{"compound": "AlFe₂V", "space_group": "No. 139", "system": "at the lattice parameters of MnFe₂Al", "method": "DFT (PBEsol)", "C44 [GPa]": 155.0, "νH": 0.250, "speed of sound (longitudinal, polycrystalline) [km s⁻¹]": 8.118, "isotropic aggregate VS [km s⁻¹]": 4.685, "elastic Debye temperature θD [K]": 697.3}
{"compound": "MoTa₅N₆", "space_group": "No. 187", "method": "SCAN", "calculated band gap [eV]": 0.00}
{"compound": "Pb₂SeTe", "space_group": "No. 74", "method": "DFT (PBE)", "enthalpy of formation [eV/atom]": -0.48}
{"compound": "Zn₂SeTe", "space_group": "No. 160", "system": "under uniaxial strain of +3% in the [0001] direction", "method": "DFT (LDA)", "calculated band gap [eV]": 0.34, "expt.": "unstrained ZnSe0.5Te0.5 (alloy, F-43m): band gap = 2.12 eV"}
{"compound": "AlMn₃Mg₂Te₈", "space_group": "No. 166", "method": "SevenNet-0 (machine-learned potential)", "C44 [GPa]": 3.77, "νH": 0.437, "speed of sound (longitudinal, polycrystalline) [km s⁻¹]": 2.837, "isotropic aggregate VS [km s⁻¹]": 0.947, "elastic Debye temperature θD [K]": 103.8}
{"compound": "MgCd₃Te₂Se₂", "space_group": "No. 6", "method": "HSE06@PBE", "calculated smallest direct gap [eV]": 1.235}
{"compound": "SnSi₄Ge₅", "space_group": "No. 119", "method": "DFT (PBE)", "lowest optical phonon frequency at Γ (imaginary shown as negative) [cm⁻¹]": 46.33}
{"compound": "Ni₂Pt₃Co₂Mn", "space_group": "No. 99", "method": "DFT (r2SCAN)", "remark": "doubtful: it includes the strain energy of another functional's geometry", "enthalpy of formation [eV/atom]": -0.10}
{"compound": "Hf₂CaSrO₆", "space_group": "No. 123", "method": "DFT (PBE)", "density [g/cm3]": 6.895, "average nearest-neighbor distance ⟨dNN⟩ [Å]": 2.225, "cell length a [Å]": 4.120, "unit cell dimension c [Å]": 8.239, "average Ca-site bond length (12 nearest neighbors) [Å]": 2.898}
{"compound": "AuLiB₂C₂", "space_group": "No. 44", "method": "PET-OMAD-S (machine-learned potential)", "lowest optical phonon frequency at Γ (imaginary shown as negative) [cm⁻¹]": -130.9}
{"compound": "ZnCdCuO₃", "space_group": "No. 156", "method": "SevenNet-l3i5 (machine-learned potential)", "remark": "without LO-TO splitting", "ω_max(Γ) [cm⁻¹]": 526}
{"compound": "h-BN", "space_group": "P63/mmc", "method": "DFT (LDA)", "electron band mass [m₀]": 0.46}
{"compound": "HfZrO4", "space_group": "P-4m2", "method": "DFT (PBEsol)", "static dielectric constant ε0": 55.3, "expt.": "Hf0.5Zr0.5O2 (orthorhombic Pca2_1 (ferroelectric), Pca21): static permittivity = 32 (film, 10 nm, 300 K, capacitance-electric field measurement)"}
{"compound": "Fe2Co3MnNi2", "space_group": "Pmmm", "method": "DFT (PBEsol)", "remark": "doubtful", "unit cell dimension c [Å]": 7.237}
{"compound": "ZnPbO₂", "space_group": "No. 129", "system": "+3% biaxial (001) strain at constant perpendicular cell length", "method": "DFT (PBEsol)", "E_strained − E_unstrained [meV per atom]": 21.03, "avg. in-plane stress (+ = tension) [GPa]": 6.334}
{"compound": "SnSi₁₅", "space_group": "No. 38", "method": "GFN1-xTB (tight binding)", "volume per atom [A^3/atom]": 22.5}
{"compound": "HfTi₃CN₃", "space_group": "No. 160", "system": "+4.5% biaxial (0001) strain at constant perpendicular cell length", "method": "DFT (PBEsol)", "calculated band gap [eV]": 0.00}
{"compound": "PtHfS₂Se₂", "space_group": "No. 6", "system": "sheared by +4.5% between the [010] and [100] axes", "method": "HSE06@PBE", "calculated band gap [eV]": 0.82}
{"compound": "PtTe2", "space_group": "P-3m1", "method": "DFT (LDA)", "electronic density of states near the Fermi level (within about 0.2 eV) [states/eV per atom]": 0.430, "average Fermi velocity [10⁵ m/s]": 5.567}
{"compound": "ScYN₂", "space_group": "No. 123", "system": "under uniaxial strain of -1.5% in the [100] direction", "method": "DFT (PBEsol)", "lowest optical phonon frequency at Γ (imaginary shown as negative) [cm⁻¹]": -132.3}
{"compound": "V₂TaNbO₈", "space_group": "No. 6", "system": "biaxial ε∥ = +1%, (001) plane", "method": "DFT (PBE)", "volume per atom [A^3/atom]": 11.4}
{"compound": "B2 MgAu", "method": "revPBE+D3(BJ)", "volume per atom [A^3/atom]": 16.6, "expt.": "volume = 17.31 Å³/atom (diffraction)"}
{"compound": "Al₂AgCo", "space_group": "No. 123", "system": "ferromagnetic (100) sheets with alternating magnetization", "method": "DFT (LDA)", "electronic density of states near the Fermi level (within about 0.4 eV) [states/eV per atom]": 0.465, "highest spin moment of any atom [μ_B]": 0.000, "ΔE vs. the FM-initialized calculation [meV per Co atom]": 1.82}
{"compound": "BaAl2TiO6", "space_group": "I-42m", "method": "DFT (r2SCAN)", "calculated smallest direct gap [eV]": 2.022}
{"compound": "TaVN2", "space_group": "Imm2", "method": "AM05", "electronic density of states near the Fermi level (within about 0.2 eV) [states/eV per atom]": 0.099}
{"compound": "AgSb₂", "space_group": "No. 14", "method": "DFT (PBEsol)", "average Sb-site bond length (first coordination sphere) [Å]": 2.819}
{"compound": "YSc6InN8", "space_group": "Pm", "method": "SevenNet-l3i5 (machine-learned potential)", "volume per atom [A^3/atom]": 12.2}
{"compound": "Pt₅La", "space_group": "No. 191", "system": "under uniaxial strain of +0.8% in the [11̄00] direction", "method": "DFT (r2SCAN)", "average Poisson strain [%]": -0.248}
{"compound": "PtSn₃Se₈", "space_group": "No. 164", "system": "biaxial ε∥ = +1.6%, (0001) plane", "method": "PBE0", "calculated smallest direct gap [eV]": 1.874}
{"compound": "VLaTe₄", "space_group": "No. 10", "method": "hybrid DFT (HSE06)", "calculated band gap [eV]": 0.00}
{"compound": "Nb₂YLaO₈", "space_group": "No. 3", "system": "biaxial ε∥ = +0.75%, (100) plane", "method": "DFT (PBEsol)", "hole effective mass mh* harmonically averaged over directions [m₀]": 1.899, "E_strained − E_unstrained [meV per atom]": 0.933, "avg. in-plane stress (+ = tension) [GPa]": 1.812}
{"compound": "Sn₅S₄Se", "space_group": "No. 71", "system": "biaxial ε∥ = -1%, (001) plane", "method": "DFT (PBE)", "cell length a [Å]": 4.122, "cell parameter along the b axis [Å]": 5.839, "unit cell dimension c [Å]": 20.97, "density [g/cm3]": 5.271, "average nearest-neighbor distance ⟨dNN⟩ [Å]": 2.914, "minimum distance from Se to its nearest neighbors [Å]": 2.920}